[PBEsol] CuAuCdSiTe₄ in I-4, tetragonal: lowest optical phonon at the zone centre (negative if imaginary) = 27.15 cm⁻¹
[EAM (force field)] Ti2Mo in Cmcm (remark: doubtful: it relaxed to a cell whose proportions differ from the given one's by over 8%): lowest optical phonon at the zone centre (negative if imaginary) = 69.68 cm⁻¹
[PET-OMat-S (machine-learned potential)] Au₂ZnSiTe₄ in I-42m, tetragonal: lowest optical phonon at the zone centre (negative if imaginary) = 14.52 cm⁻¹
[PET-OMat-S (machine-learned potential)] Ti₄MgC₂P in P-6m2, hexagonal: lowest optical phonon at the zone centre (negative if imaginary) = 105.2 cm⁻¹
[PBEsol] SrCo₂Al₃ in P6/mmm, hexagonal: lowest optical phonon at the zone centre (negative if imaginary) = 108.9 cm⁻¹
[r2SCAN] KSbS₂ in C2/c, monoclinic, uniaxial [010] strain of -1.5%: lowest optical phonon at the zone centre (negative if imaginary) = 51.00 cm⁻¹, mean lattice thermal conductivity at 300 K = 1.460 W/(m K), mean lattice thermal conductivity at 300 K with a single isotope of each element = 1.465 W/(m K); vs experiment: unstrained KSbS2 (C2/c): thermal conductivity 1.58 W/(m K) (300 K)
[MACE-MPA-0 (machine-learned potential)] HfTaIn₄ in P4/mmm, tetragonal, biaxial ε_∥ = -2%, (001) plane: lowest optical phonon at the zone centre (negative if imaginary) = 58.39 cm⁻¹
[r2SCAN] Zr₃C₂ in P-3m1, trigonal, biaxial ε_∥ = +0.75%, (11-20) plane: lowest optical phonon at the zone centre (negative if imaginary) = 117.1 cm⁻¹
[MACE-MPA-0 (machine-learned potential)] VSe in P63/mmc (remark: not the ground state): lowest optical phonon at the zone centre (negative if imaginary) = 159.9 cm⁻¹
[PBEsol] PbGe₅ in P3m1, trigonal (remark: metallic, and in good metals electrons carry most of the heat; the lattice part leaves out scattering by electrons, so may be too high): lowest optical phonon at the zone centre (negative if imaginary) = 33.17 cm⁻¹, mean lattice thermal conductivity at 300 K = 7.557 W/(m K), lattice thermal conductivity across the c axis at 300 K = 8.768 W/(m K), mean lattice thermal conductivity at 300 K with a single isotope of each element = 7.897 W/(m K)
[PET-OMat-S+D3(BJ) (machine-learned potential)] In₄Se₅S in Cm, monoclinic, uniaxial [010] strain of +2.4%: lowest optical phonon at the zone centre (negative if imaginary) = -25.07 cm⁻¹
[r2SCAN] LuB₆ in Pm-3m, cubic: lowest optical phonon at the zone centre (negative if imaginary) = 71.94 cm⁻¹
[r2SCAN] TiGeO₄ in P2₁/c, monoclinic: lowest optical phonon at the zone centre (negative if imaginary) = 87.10 cm⁻¹, mean lattice thermal conductivity at 300 K = 11.77 W/(m K), mean lattice thermal conductivity at 300 K with a single isotope of each element = 11.91 W/(m K)
[PBEsol] Hg₂SeTe in I-42d, tetragonal, constrained to the Cd₂SeTe lattice: lowest optical phonon at the zone centre (negative if imaginary) = 15.26 cm⁻¹
[HSE06] Nb₆RhAu in Pm-3, cubic: lowest optical phonon at the zone centre (negative if imaginary) = 58.92 cm⁻¹
[HSE06] Zn2SnSiAs4 in I-42m, -0.8% biaxial strain in the (001) plane: lowest optical phonon at the zone centre (negative if imaginary) = 71.01 cm⁻¹